Computed values

BaRu2Sb2 [I4/mmm, tetragonal] | r2SCAN meta-GGA | mass per unit volume 7.854 g/cm^3 | avg. NN distance rNN 2.790 angstrom | unit-cell edge length a 4.462 angstrom | c 12.38 angstrom | mean distance d_avg of the 16 nearest atoms from the Ba site 3.724 angstrom
V2W [I4/mmm] | DFT (PBEsol) | density of states within about 0.2 eV of the Fermi energy 1.169 states/eV per atom | mean Fermi speed 4.242 10⁵ m/s
TlNbO4 [P2/c] | AM05 | conduction-band effective mass 0.89 m₀
MoIrSi [Imma] | BEEF-vdW | formation energy -0.29 eV atom⁻¹
Ti2Te5S [Pm, monoclinic] | rVV10 | volume per atom 26.9 Å³/atom
Ba2Y2AsP [Imma, orthorhombic], lattice fixed to that of Ba2Sc2AsP | HSE03 | density of states within about 0.4 eV of the Fermi energy 0.696 states/eV per atom
In2Ga3As5 [I-4m2, tetragonal], lattice fixed to that of In2Ga3Sb5 | DFT (PBEsol) (remark: without LO-TO splitting) | highest optical phonon frequency at Γ 200 1/cm; vs experiment: unstrained In0.4Ga0.6As (alloy, F-43m): highest zone-centre phonon = 260 cm⁻¹ (far-infrared reflectivity)
CaMg5As4 [P-3m1] | DFT (PBEsol) | lowest optical-branch frequency at the BZ center (negative for an imaginary mode) 64.24 1/cm
AuGaTe2 [P1, triclinic], under biaxial strain of +0.5% in the (001) plane | r2SCAN+D3(BJ)-ATM | computed energy band gap 0.51 eV
Rh5Ge3 [Cmmm, orthorhombic] | PET-OMat-S (machine-learned potential) | formation energy -0.40 eV atom⁻¹
LiRuF6 [P312, trigonal] | DFT (PBEsol) (remark: without LO-TO splitting) | highest optical phonon frequency at Γ 641 1/cm
Hf2ZrRh [P4/mmm, tetragonal], +1.6% uniaxial strain parallel to [110] | optB88-vdW | volume per atom 19.9 Å³/atom
Ga2AlP3 [P63mc, hexagonal] | B3PW91 | computed energy band gap 2.61 eV
RbCdGaBr6 [P312] | HSE06 hybrid DFT | computed energy band gap 3.64 eV
HfTaIn4 [P4/mmm, tetragonal] | r2SCAN meta-GGA | lowest optical-branch frequency at the BZ center (negative for an imaginary mode) 63.09 1/cm
Ni5AuAg2 [Fmm2, orthorhombic] | AM05 | magnetization M 0.24 μ_B/atom
YCu4Ag [F-43m, cubic] | PET-OMat-S (machine-learned potential) | lowest optical-branch frequency at the BZ center (negative for an imaginary mode) 104.3 1/cm
Mg2Zn3Se5 [R3m] | r2SCAN meta-GGA | conduction-band effective mass 0.16 m₀
LaRhGa5 [P4/mmm, tetragonal] | HSE06 hybrid DFT | density of states within about 0.2 eV of the Fermi energy 0.275 states/eV per atom
TiSi2C3 [P3m1, trigonal], -1% uniaxial strain parallel to [0001] | DFT (PBEsol) | computed lowest direct bandgap 1.273 eV
NiC2N2Se2 [C2/m, monoclinic] | LDA+U (remark: doubtful) | conduction-band effective mass 1.04 m₀
Mo4WRu [P4/mmm, tetragonal] | MACE-MPA-0 (machine-learned potential) | elastic constant C44 86.21 GPa | Poisson's ratio (Hill) 0.369 | speed of sound (longitudinal, polycrystalline) 5.784 km/s | polycrystalline transverse sound velocity 2.634 km/s | elastic Debye temperature θD 354.7 K
cobalt trifluoride (CoF3) [R-3c, rhombohedral] | r2SCAN meta-GGA | volume per atom 11.7 Å³/atom; vs experiment: volume = 12.09 Å³/atom (diffraction)
Rb2ZnSnTe4 [I-42m, tetragonal] | OFR2 | directional harmonic mean hole mass ⟨1/mh*⟩⁻¹ 0.710 m₀